Simulation summary

HISS+SOC predicts that monoclinic Pb1 Se1 Sn1 Te1 (P2$_1$/m) has a volume per atom of 30.8 Å^3/atom. r2SCAN-L predicts that cubic In1 Pt4 Sr1 (F$\bar{4}$3m) has a volume per atom of 19.4 Å^3/atom. vdW-DF3-opt2 predicts that VIr3 (P63/mmc) has a volume per atom of 13.8 Å^3/atom. Measurements on VIr3 (Pm-3m) find a volume of 13.85 Å³/atom (diffraction). HSE gives BaRa3F8 (Pm-3m) a volume per atom of 21.4 Å^3/atom. rev-vdW-DF2 predicts that Hf2ZnN (P63/mmc) (at 6 GPa) has a volume per atom of 14.9 Å^3/atom. PET-OMat-S (machine-learned potential) predicts that trigonal Ge1 Si2 (P$\bar{3}$m1) ((0001) biaxial strain, ε = +1.5%) has a volume per atom of 21.9 Å^3/atom. HSE gives tetragonal Li2 Mg1 Sn1 Te4 (I$\bar{4}$) (at 3 GPa) a volume per atom of 29.8 Å^3/atom. rVV10 predicts that monoclinic Br1 I1 (P2$_1$/c) (at 1 GPa) has a volume per atom of 34.4 Å^3/atom. MACE-MPA-0 (machine-learned potential) predicts that rhombohedral Ag1 C1 Lu2 (R$\bar{3}$m) has a volume per atom of 19.5 Å^3/atom. SevenNet-l3i5 (machine-learned potential) predicts that rhombohedral C1 Ga1 Hf2 (R$\bar{3}$m) has a volume per atom of 16.5 Å^3/atom. PET-OMat-S (machine-learned potential) predicts that orthorhombic Ba1 Ga2 In2 Mg4 Sr1 (Amm2) has a volume per atom of 27.5 Å^3/atom. GGA-PBEsol predicts that tetragonal Ge1 Pt1 (P4/nmm) has a volume per atom of 15.7 Å^3/atom. Experiment gives Ge1 Pt1 (Pnma) a volume of 16.14 Å³/atom (diffraction). SG4 gives orthorhombic Cd3 S1 Te2 (Cmc2$_1$) a volume per atom of 30.7 Å^3/atom. ωB97X gives trigonal Cd3 S2 Se4 Sn3 (P$\bar{3}$m1) a volume per atom of 25.0 Å^3/atom. HSE predicts that tetragonal ordered Rb$_{1.5}$K$_{0.5}$S (P$\bar{4}$m2) has a volume per atom of 38.1 Å^3/atom. HISS gives tetragonal Cu1 Mg1 Sr1 (P4/nmm) a volume per atom of 27.6 Å^3/atom.